Computed values

nickelous oxide in #225 by revPBE => TO phonon at Γ 314 cm⁻¹; vs measured: zone-centre TO phonon 387 cm⁻¹ (298 K, neutron scattering)
AlB2-type vanadium diboride in #191 by vdW-DF-cx => volume 8 Å³/atom; vs measured: volume 7.93 Å³/atom (295 K, diffraction)
Heusler Ru2VSi by OFR2 => lattice constant a 5.881 Å
CaC2-type barium dioxide by GGA-PBEsol => computed least direct gap 2.06 eV
Sr2CuO2Br2 in I4/mmm by PBE0 => static dielectric constant 8
Rb(H2SeO3)(HSeO3) in P212121 by PBE+D3 => lattice constant a 5.953 Å, lattice constant b 6.300 Å, lattice constant c 17.872 Å; vs measured: a = 5.919, b = 6.252, c = 17.951 Å (diffraction, on the paper's own axes)
LiSn2As2 in #166 by r²SCAN+D3 => formation energy -0.3 eV/atom
Ba5Ta4O15 in #164 by PBE0 => static dielectric constant 42; vs measured: static permittivity 30 (ceramic, at microwave frequencies)
thallium vanadium sulfide in #217 by r²SCAN+D3 => computed least direct gap 2.14 eV; vs measured: band gap 1.8 eV
LiCa3OsO6 in #167 by BLYP => lattice constant a 9.460 Å, lattice constant c 10.913 Å; vs measured: a = 9.274, c = 10.78 Å (290 K, diffraction)
cubic barium metatitanate in #221 by r²SCAN+rVV10 => lattice constant a 3.983 Å; vs measured: a = 3.996 Å (cubic perovskite)
Os in P63/mmc by vdW-DF3-opt2 => elastic constant C33 851 GPa, elastic constant C44 262 GPa, elastic constant C66 264 GPa; vs measured: C33 819.9 GPa (single crystal, 300 K), C44 259.2 GPa (single crystal, 300 K), C66 268 GPa (single crystal)
aluminum chloride oxide in #59 by LAK => volume 15 Å³/atom; vs measured: volume 16.71 Å³/atom (diffraction)
tetradymite-type Sb2Te2Se in #166 by BLYP (remark: it relaxed far from the starting structure) => formation energy -0.2 eV/atom
K3GdF6 in #14 by HSEsol => volume 19 Å³/atom
hcp Y in P63/mmc by optB86b-vdW => lattice constant a 3.616 Å, lattice constant c 5.609 Å; vs measured: a = 3.648, c = 5.732 Å (hcp)